Simulation summary

AlIn2PSb2 [#8], under 2 GPa
functional: LDA
volume per atom: 27.8 Å³/atom

SnTi2 [#139]
functional: PBEsol
volume per atom: 17.8 Å³/atom
observed: SnTi2 (P63/mmc): volume 17.81 Å³/atom (diffraction)

Mo2WTaN4 [#25]
functional: MS-PBEl
calculated energy band gap: 0.00 eV

Zr2TiAu [P4/mmm], -1.6% biaxial strain in the (100) plane
functional: MS2
DOS within ~0.2 eV of E_F: 0.877 states/eV per atom
Fermi velocity averaged over the Fermi surface: 2.629 10⁵ m/s

CuRuNbW [#10]
functional: r2SCAN+rVV10
DOS within ~0.2 eV of E_F: 0.630 states/eV per atom
Fermi velocity averaged over the Fermi surface: 4.904 10⁵ m/s

Al3N2P [P31m]
functional: PBEsol
polycrystalline transverse sound velocity: 5.059 km/s
Θ_D (elastic): 708.9 K

Co8Ru [#139]
functional: r2SCAN
E_f: 0.03 eV/atom

WHfB2 [#38]
functional: rSCAN
remark: doubtful: it includes the strain energy of another functional's geometry
E_f: -0.71 eV/atom

CaPd2PGe [I4mm]
functional: PBEsol
E_f: -0.84 eV/atom

Rh3La2Ge [#166], -4.5% equibiaxial strain in (0001)
functional: LAK
calculated energy band gap: 0.00 eV

HfPt2Cu [I4/mmm]
functional: LDA (VWN)
calculated energy band gap: 0.00 eV

W2Ta3 [C2/m]
functional: PBEsol
remark: without LO-TO splitting
highest Γ-point phonon frequency: 186 cm^-1

AuTa [#67]
functional: LDA
DOS within ~0.2 eV of E_F: 0.693 states/eV per atom
Fermi velocity averaged over the Fermi surface: 4.849 10⁵ m/s

ZnTl2GeS4 [#121]
functional: PBEsol
electron effective mass: 0.32 m0

TiBaAs2O8 [#147]
functional: rMS-RPBEl
E_f: -1.97 eV/atom

FeCs2F5 [#123]
functional: PBEsol
E_f: -2.56 eV/atom

ScAl2CNO [R-3m]
functional: MACE-MPA-0 (machine-learned potential)
E_f: -1.70 eV/atom

RbBrF2 [#166], -2.25% equibiaxial strain in (0001)
functional: vdW-DF-cx
volume per atom: 25.5 Å³/atom

SnSc2MgO6 [#146]
functional: HISS
calculated lowest direct bandgap: 6.564 eV

TiCu2Pt [P4mm]
functional: r2SCAN
DOS within ~0.2 eV of E_F: 0.745 states/eV per atom
Fermi velocity averaged over the Fermi surface: 3.263 10⁵ m/s
direction-averaged ω_p: 4.513 eV
free-carrier plasma energy in the ab plane: 4.538 eV
c-axis Drude plasma frequency: 4.464 eV
⟨ρλ⟩ (orientational average): 9.690 10⁻¹⁶ Ω m²

AlGa3CO4 [Cc]
functional: LDA
volume per atom: 13.1 Å³/atom

GeSe2 [#122], +3% equibiaxial strain in (110)
functional: r2SCAN
strain energy E_s: 5.887 meV per atom
mean biaxial stress (tension positive): 1.116 GPa

NiVC [#189]
functional: HSE06
remark: doubtful: it includes the strain energy of another functional's geometry
E_f: -0.14 eV/atom

PtPd5Zr2Sc4 [#12]
functional: PET-OMat-S (machine-learned potential)
Voigt–Reuss–Hill shear modulus: 36.47 GPa
aggregate Young's modulus Y (VRH): 99.06 GPa
ω_max(Γ) of the simulation cell: 215.2 cm^-1
Poisson's ratio ν_H in the Hill approximation: 0.358
polycrystalline longitudinal elastic wave velocity v_l: 4.575 km/s
polycrystalline transverse sound velocity: 2.150 km/s